[DFT-r2SCAN] half-Heusler YNiBi: V/N = 22 Å³/atom
[DFT-r2SCAN] Ta5N6 in P63/mcm: V/N = 11 Å³/atom [lab value: volume = 10.92 Å³/atom (diffraction)]
[DFT-r2SCAN] Na2LiIrO4 in P2/m: V/N = 11 Å³/atom
[r²SCAN+rVV10] ScAlTe3 in Ama2: V/N = 33 Å³/atom
[DFT-r2SCAN] B2AsP in I-42d: V/N = 13 Å³/atom
[DFT-r2SCAN] chalcopyrite magnesium silicon nitride: V/N = 11 Å³/atom
[DFT-r2SCAN] Ag2PdF5 in C2/c: V/N = 14 Å³/atom
[DFT-r2SCAN] YbGa in Pm-3m: V/N = 23 Å³/atom [lab value: YbGa (P4/mmm): volume = 22.97 Å³/atom (diffraction)]
[DFT-r2SCAN] Sr6Ta2O11 in P1: V/N = 15 Å³/atom
[r²SCAN+U] SrVSiO5 in C2/c: V/N = 12 Å³/atom
[r²SCAN+U] NaFeZr2F11 in C2/m: V/N = 14 Å³/atom [lab value: volume = 14.17 Å³/atom (293 K, diffraction)]
[DFT-r2SCAN] bismuth(III) carbonate in I213: V/N = 15 Å³/atom
[DFT-r2SCAN] AgAlSeS in Cc: V/N = 23 Å³/atom
[DFT-r2SCAN] hafnium oxide sulfate in Pnma: V/N = 16 Å³/atom
[DFT-r2SCAN] Sr2PbO4 in Pbam: V/N = 16 Å³/atom [lab value: volume = 15.47 Å³/atom (diffraction)]
[r²SCAN+U] beta-iron(II) molybdate: V/N = 14 Å³/atom
[DFT-r2SCAN] CuPtO2 in Pmna: V/N = 12 Å³/atom
[DFT-r2SCAN] B2 lead sulphide: V/N = 24 Å³/atom [lab value: PbS (Fm-3m): volume = 26.06 Å³/atom (250 K, diffraction)]
[DFT-r2SCAN] Ag2HgSiSe2S2 in C2: V/N = 24 Å³/atom
[r²SCAN+rVV10] CaAl2Si2-type BaCd2As2: V/N = 27 Å³/atom
[r²SCAN+U] GaCrF6 in R-3: V/N = 12 Å³/atom
[DFT-r2SCAN] Ba3Y2O6 in I4/mmm: V/N = 19 Å³/atom
[r²SCAN+U] SrMoF5 in C2/c: V/N = 18 Å³/atom
[DFT-r2SCAN] Cu2Ga2TeS3 in C2: V/N = 21 Å³/atom
[DFT-r2SCAN] MnV2Se2S2 in C2/m: V/N = 19 Å³/atom
[DFT-r2SCAN] scandium tantalate in Pnc2: V/N = 12 Å³/atom
[DFT-r2SCAN] Ga(SO4)F in C2/c: V/N = 11 Å³/atom
[DFT-r2SCAN] NaSr3NbO6 in R-3c: V/N = 15 Å³/atom
[r²SCAN+rVV10] ordered CdSe0.25S0.75 in Pmn21: V/N = 26 Å³/atom
[DFT-r2SCAN] Sc2C in P-3m1: V/N = 18 Å³/atom
[DFT-r2SCAN] ScGa2AlO6 in C2/c: V/N = 11 Å³/atom
[r²SCAN+rVV10] ordered Ba0.75Sr0.25S in Cmmm: V/N = 31 Å³/atom